Simulation summary

crystal; symmetry; case; functional; remark; result; measured
calcium gold carbide (CaAuC2); Amm2, No. 38; -; HSE03; -; "mean density of states in a window of roughly ±0.2 eV centred on EF 0.204 states/eV per atom; mean magnitude of the group velocity on the Fermi surface 5.976 10⁵ m/s"; -
ordered Al0.5In0.5P0.25As0.75; C2/m, No. 12; biaxially strained by +3.6% in the (001) plane; HSE06; -; calculated E_gap 0.00 eV; -
intermetallic TiNi6In; P4/mmm, No. 123; -; r2SCAN; -; mean density of states in a window of roughly ±0.2 eV centred on EF 0.803 states/eV per atom; -
intermetallic In3IrAu2; P4/mmm, No. 123; -; r2SCAN; -; E_f -0.09 eV atom⁻¹; -
intermetallic NbCu3; P6_3/mmc, No. 194; -; r2SCAN; -; average volume per atom 13.3 A^3/atom; -
intermetallic W3Zn2CdGa6; Fmmm, No. 69; -; r2SCAN+SOC; doubtful: it includes the strain energy of another functional's geometry; E_f 0.16 eV atom⁻¹; -
intermetallic Sc2NiZn3; R-3m, No. 166; -; PBEsol; -; "lowest zone-center optical phonon frequency (negative if imaginary) 83.92 cm-1; phonon-limited basal-plane resistivity at 300 K 34.23 μΩ cm; phonon-limited electrical resistivity ρc at 300 K 33.78 μΩ cm; electron-phonon coupling constant λ 0.555; electron MFP at 300 K 3.472 nm"; -
niobium indium carbide; R3m, No. 160; -; PBEsol; -; "mean density of states in a window of roughly ±0.2 eV centred on EF 0.414 states/eV per atom; mean magnitude of the group velocity on the Fermi surface 4.538 10⁵ m/s"; -
AgPN2; I-42d, No. 122; -; HSE06; -; calculated E_gap 3.40 eV; -
intermetallic Cu2In3; P-3m1, No. 164; -; PBEsol; -; lowest zone-center optical phonon frequency (negative if imaginary) 70.10 cm-1; -
Mg3AsCl3; Pm-3m, No. 221; -; HSEsol; -; calculated Eg^dir 3.063 eV; -
BaCO3; R3m; -0.5% biaxial strain in the (0001) plane; r2SCAN; -; average volume per atom 14.9 A^3/atom; unstrained BaCO3 (Pnma): volume 15.19 Å³/atom (diffraction)
Sn3S4Se2; C2/m, No. 12; -1.5% strain applied along the [010] axis; HSE12; -; calculated Eg^dir 2.087 eV; -
WSeTe; Pm; -; r2SCAN+D3(BJ); -; "length of lattice vector a 5.895 Å; length of lattice vector b 3.413 Å; lattice parameter c 7.202 Å; ρ 9.204 g/cm^3; average nearest-neighbor distance ⟨dNN⟩ 2.592 Å; mean interatomic distance between selenium and its 3 nearest neighbouring atoms 2.535 Å"; -
intermetallic CoNi3Al8; Pm-3m, No. 221; -; PET-OMat-S (machine-learned potential); -; bulk elastic modulus 107 GPa; -
AgCuHgSnS4; I-4; +1.5% biaxial strain in the (100) plane; PBEsol; without LO-TO splitting; highest optical phonon frequency at Γ 325 cm-1; -
MgCdSSe; P3m1; +3% biaxial strain in the (0001) plane, other dimensions held; r2SCAN; -; "average nearest-neighbor distance ⟨dNN⟩ 2.600 Å; minimum first-shell coordination distance d_min of Mg 2.573 Å; longest Mg–neighbour distance in the first coordination sphere 2.628 Å"; -
ordered ZnSi0.75Ge0.25N2; P1, No. 1; under an applied pressure of 6 GPa; HSE06; -; calculated Eg^dir 4.833 eV; -
Zr3NiAgCuAl3; P-6, No. 174; -; EAM (force field); -; lowest zone-center optical phonon frequency (negative if imaginary) 83.21 cm-1; -
tungsten digermanide; I4/mmm, No. 139; -; PET-OMAD-S (machine-learned potential); -; lowest zone-center optical phonon frequency (negative if imaginary) 166.8 cm-1; -
PdO2; R-3m; -; HSE06+D3; without LO-TO splitting; highest optical phonon frequency at Γ 625 cm-1; -
SbRh3; Pm-3m, No. 221; -; SCAN; -; E_f -0.27 eV atom⁻¹; -
Ti3Pt3Ge2Si; P3m1, No. 156; -; SCAN+rVV10; -; average volume per atom 16.9 A^3/atom; -
ordered In0.4Ga0.4Al0.2As; I-4m2, No. 119; biaxially strained by +0.8% in the (001) plane; HSE06; -; "calculated Eg^dir 1.030 eV; strain energy Es 1.026 meV/atom; mean in-plane stress σ∥ (positive = tensile) 0.812 GPa"; -